delafossite CuInO$_2$ (R$\bar{3}$m, #166), +1.5% uniaxial strain parallel to [11$\bar{2}$0]
functional: PBEsol+D3
cell volume per atom: 13.7 Å3/atom
experiment: unstrained CuInO2 (R-3m): volume = 13.60 Å³/atom (diffraction)

Ta3Tl (P4/mmm), at 3 GPa
functional: HSE06 hybrid DFT
DOS near E$_F$ (about ±0.2 eV): 0.378 states/eV per atom
average electron speed at the Fermi level: 4.333 10⁵ m/s

Co7Ge (Fm-3m)
functional: PBEsol+DMFT
theoretical E$_{gap}$: 0.00 eV

Nb$_2$WVC$_4$ (Cm, #8)
functional: SOGGA11
cell volume per atom: 10.8 Å3/atom

B3 BeTe
functional: HSE06 hybrid DFT
theoretical E$_{gap}$: 2.70 eV
experiment: band gap = 2.8 eV

SrCaRh2Sn2 (Imma)
functional: SevenNet-l3i5 (machine-learned potential)
K$_0$: 30 GPa

Li2YO6I (R-3), at 12 GPa
functional: r2SCAN meta-GGA
cell volume per atom: 10.6 Å3/atom

AgIn$_2$Sb (Cm, #8)
functional: DFT (PBEsol)
min. optical phonon freq. at Γ (imag. as negative): 16.49 cm^-1